formula; symmetry; case; functional; cell volume per atom [A^3/atom]; experiment
hexagonal calcium monoaluminate; -; -; DFT (r2SCAN); 12.8; CaAl2O4 (P21/c): volume 12.73 Å³/atom (diffraction)
BaLaF5; P21/m; -; r2SCAN+rVV10; 15.6; -
tetragonal CaH₂ (calcium dihydride); #136; without spin polarization; DFT (r2SCAN); 15.7; CaH2 (Pnma): volume 12.25 Å³/atom (150 K, diffraction)
CuNbO3F; P-1; -; DFT (r2SCAN); 11.6; volume 12.44 Å³/atom (diffraction)
monoclinic C₂LuNi; #8; -; DFT (r2SCAN); 11.4; -
tetragonal LiNSr; #131; -; DFT (r2SCAN); 18.0; -
Mg2SnSe4; Pnma; -; r2SCAN+rVV10; 25.0; -
orthorhombic Fe₂GeNNa; #63; -; DFT (r2SCAN); 13.9; -